Simulation summary

ordered Ga₀.₈Al₀.₂P₀.₆As₀.₄ (space group R3m) / LDA / theoretical E_gap 0.96 eV
lead zinc sulfide (PbZn₃S₄) (space group P-43m), on the lattice of HgZn3S4 / HLE17 / theoretical direct gap E_g,dir 2.755 eV
VWAl (space group Cmcm) / HSE06 / average volume per atom 14.4 Å³/atom
indium scandium aluminum antimonide (InScAl₃Sb₅) (space group Imm2) / PET-OMat-S (machine-learned potential) / Hill-averaged shear modulus G_H 13.73 GPa / VRH Young's modulus 37.30 GPa / Poisson's ratio (Voigt–Reuss–Hill average) 0.358 / isotropic aggregate V_P 3.787 km/s / transverse sound velocity v_t of the polycrystalline aggregate 1.782 km/s / elastic Debye temperature θ_D 186.9 K
magnesium orthogermanate (Mg₂GeO₄) (space group Cmc2₁), at 5 GPa / HSE06 / theoretical direct gap E_g,dir 5.713 eV [experiment: Mg2GeO4 (spinel, Fd-3m): optical gap 5.1 eV (film, spectroscopic ellipsometry)]
copper zinc arsenide (CuZnAs) (space group P6₃mc) / HSEsol (remark: doubtful) / theoretical E_gap 0.26 eV
Mg₃GeTe₄ (space group I-42m) / r2SCAN / average volume per atom 34.9 Å³/atom
niobium cobalt silicide (NbCoSi₂) (space group P4/nmm) / r2SCAN / average DOS within approximately ±0.2 eV of the Fermi level 0.447 states/eV per atom
SnPbSi₂O₈ (space group C2/m), on the lattice of SnGeSi2O8 / B1WC / theoretical E_gap 4.15 eV
silver uranium oxide (Ag₂UO₄) (space group I4/mmm) / PBEsol / elastic modulus C13 71.08 GPa / elastic modulus C33 214.7 GPa / elastic modulus C44 10.02 GPa / Poisson's ratio (Voigt–Reuss–Hill average) 0.393
Ge3TeSe8 (space group R-3m), on the lattice of Sn3TeSe8 / r2SCAN+rVV10 / lowest zone-center optical phonon frequency (negative if imaginary) 62.40 cm⁻¹
discandium carbide (Sc₂C) (space group I4₁/amd) / PBEsol / formation enthalpy -0.46 eV atom⁻¹
RhTeS₂ (space group C2/m) / HISS / average DOS within approximately ±0.4 eV of the Fermi level 0.223 states/eV per atom
YPtAl (space group P-62m) / HSEsol / theoretical E_gap 0.00 eV
MnP-type tungsten phosphide / r2SCAN / length of lattice vector a 5.737 angstrom / cell parameter along the b axis 3.267 angstrom / lattice constant c 6.207 angstrom / density ρ 12.27 g/cm^3 / average nearest-neighbour interatomic distance 2.461 angstrom / smallest first-neighbour distance of phosphorus 2.461 angstrom [experiment: a = 5.722, b = 3.243, c = 6.211 Å (MnP-type orthorhombic, 300 K, Pnma setting, powder X-ray diffraction, on the paper's own axes), density 12.3 g/cm³ (MnP-type)]
rubidium potassium technetium oxide (Rb₂KTcO₄) (space group I-4), at 5 GPa / PBEsol (remark: doubtful) / ⟨ε_∞⟩ 3.643 / zero-frequency electronic refractive index (directional average) 1.909
LaTlO3 (space group P63/mmc), on the lattice of LaInO3 / HSE06 / theoretical E_gap 2.48 eV
magnesium zirconium oxide (Mg₆ZrO₈) (space group Fm-3m) / HSE06 (remark: doubtful: it includes the strain energy of another functional's geometry) / formation enthalpy -2.88 eV atom⁻¹
ordered NaMg₀.₅Hg₀.₅F₃ (space group R3) / SCAN+rVV10 / average volume per atom 12.9 Å³/atom
intermetallic Y₂Cu₃Al (space group Cm) / optPBE-vdW (remark: doubtful: it includes the strain energy of another functional's geometry) / formation enthalpy -0.36 eV atom⁻¹
IrPtAl4 (space group C2/m) / MACE-MPA-0 (machine-learned potential) / lowest zone-center optical phonon frequency (negative if imaginary) 26.52 cm⁻¹
Ga₇P₃As₄ (space group R3m) / PBEsol / elastic modulus C13 35.54 GPa / elastic modulus C33 156.2 GPa / elastic modulus C44 41.70 GPa / Poisson's ratio (Voigt–Reuss–Hill average) 0.242 / estimated Vickers hardness (empirical correlation) 7.116 GPa / isotropic aggregate V_P 5.341 km/s
ordered Si₀.₅Ge₀.₅ (space group P6₃mc), +1% biaxial strain in the (10-10) plane / revTPSS / strain-induced change in total energy 2.402 meV atom⁻¹ / direction-averaged in-plane stress σ_ip (positive for tension) 1.786 GPa
hafnium zirconium molybdenum nitride (HfZrMoN₃) (space group P-6m2) / r2SCAN (remark: doubtful) / resistivity ρ at 300 K 184.0 micro-ohm cm